When orthorhombic LaRhGe (space group Pnma) is calculated with DFT (r2SCAN), the atomic volume is 20.4 Å3/atom.

We ran RPBE on a (103)-oriented surface of tetragonal ThNi$_{2}$Ge$_{2}$ (space group I4/mmm) (remark: on (103), nearest to Ni) and found that its RPBE energy barrier for dissociative chemisorption of H$_{2}$(g) is 0.48 eV, its E$_{TS}$ for H$_{2}$ dissociation in RPBE is 0.48 eV and its final-state energy E$_{FS}$ for H$_{2}$ dissociation (adjacent fragments, RPBE) is 0.35 eV.

We ran DFT (r2SCAN) on tetragonal KNa$_{2}$PO$_{4}$ (space group I$\bar{4}$2m) and found that its theoretical density is 2.70 g/cm^3 and its crystal binding energy relative to isolated atoms is 4.60 eV atom⁻¹.

We ran our DFT code (PBEsol) on Si: the Si(001) surface with 2 As, 1 P and 1 H added, structure 9a0bad and found that its energy difference ΔE with respect to the starting configuration is 0.53 eV.

We ran VASP (LAK) on SiGe on Si2Ge5Sn at −1.6% strain (remark: positive if it keeps its carrier in the second material) and found that its VBM offset is 0.300 eV and its offset between the conduction band minima is 0.0171 eV.

We ran DFT-PBE on Th2Pt2In (space group P4/mbm) and found that its atomic volume is 24.4 Å3/atom.

When a (010)-oriented surface of orthorhombic RhOF (space group Pmn2$_{1}$) is calculated with DFT (r2SCAN), the ionization energy is 5.79 eV.

We ran HSE06 with PBE spin-orbit shift and PBE potential alignment on ZnSe/Ga$_{3}$InAs$_{4}$ (cation first, ε = +0% in Ga$_{3}$InAs$_{4}$) (remark: positive if it keeps its carrier in the second material) and found that its VBM offset is 1.15 eV and its offset between the conduction band minima is 0.188 eV.

When tetragonal Pd$_{8}$Sb (space group I4/mmm) is calculated with DFT (r2SCAN), the theoretical density is 11.65 g/cm^3, the decomposition energy (negative if stable) is 1 meV/atom, the crystal binding energy relative to isolated atoms is 4.14 eV atom⁻¹ and the total DOS at the Fermi energy is 0.99 per eV per atom.

We ran r2SCAN+rVV10 on orthorhombic Ac$_{2}$RuIn (space group Pmmn) and found that its theoretical density is 9.09 g/cm^3, its crystal binding energy relative to isolated atoms is 4.57 eV atom⁻¹ and its total DOS at the Fermi energy is 0.82 per eV per atom.

We ran DFT (r2SCAN) on rhombohedral Pb$_{3}$ZnW$_{3}$O$_{12}$(OH)$_{2}$ (space group R$\bar{3}$m) and found that its atomic volume is 12.6 Å3/atom.

When the (110) surface of ScAl2N3 (space group Cmc21) is calculated with DFT (r2SCAN), the ionization energy is 4.55 eV.

When the GaInP$_{2}$/Ge heterojunction with cation–Ge interface bonds and +1% strain in the Ge is calculated with VASP (LAK) (remark: positive if it keeps its carrier in the second material), the VBM offset is 1.03 eV and the offset between the conduction band minima is 0.245 eV.

We ran DFT (r2SCAN) on cubic NpAu$_{2}$Sn (space group Fm$\bar{3}$m) and found that its atomic volume is 22.2 Å3/atom.

When cubic CuIr$_{2}$S$_{4}$ is calculated with DFT (r2SCAN), the atomic volume is 17.1 Å3/atom. Experimentally, it has a volume of 17.05 Å³/atom (295 K, diffraction).

When a (0001)-oriented surface of rhombohedral Hf$_{4}$CS (space group R3m) is calculated with DFT (r2SCAN), the surface energy σ is 1.63 J/m2.

When rhombohedral La$_{2}$ON (space group R$\bar{3}$m) is calculated with DFT (r2SCAN), the theoretical density is 7.19 g/cm^3, the crystal binding energy relative to isolated atoms is 6.25 eV atom⁻¹ and the total DOS at the Fermi energy is 0.30 per eV per atom.

When orthorhombic Rb$_{2}$O$_{2}$ (dirubidium peroxide) (space group Immm) is calculated with DFT (r2SCAN), the calculated bandgap is 2.26 eV.

We ran DFT-PBE on the sulfur-bridged silicon dimer functionalized with H$_{3}$C– (left) and –OH (right) and found that its E$_{strain}$ + E$_{steric}$ is 0.65 eV per dimer.

When rhombohedral ScCl (scandium(I) chloride) (space group R$\bar{3}$m) is calculated with r2SCAN+rVV10, the theoretical density is 2.91 g/cm^3, the decomposition energy (negative if stable) is -5 meV/atom, the crystal binding energy relative to isolated atoms is 4.50 eV atom⁻¹ and the total DOS at the Fermi energy is 0.59 per eV per atom.

When tetragonal ThRuTe (space group P4/nmm) is calculated with r2SCAN+rVV10, the atomic volume is 26.5 Å3/atom.

We ran DD-RSH-CAM with spin-orbit coupling on rhombohedral PbCdBr$_{3}$ (space group R$\bar{3}$) and found that its calculated E$_{g}$^dir − E$_{g}$ (DD-RSH-CAM) is 0.06 eV.

We ran DFT (r2SCAN) on orthorhombic Cs$_{2}$Li$_{3}$GaO$_{4}$ (space group Ibam) and found that its theoretical density is 4.70 g/cm^3, its decomposition energy (negative if stable) is -26 meV/atom and its crystal binding energy relative to isolated atoms is 3.95 eV atom⁻¹.

When GaAs:Be (N_Be = 10^19.35 cm⁻³, T$_{growth}$ = 600 °C, anion share = 0.7) is calculated with HSE (33% exact exchange) defect and phase energies with PBEsol corrections in mass action, the supersaturation (μ − μ$_{sat}$) is 0.0403 eV.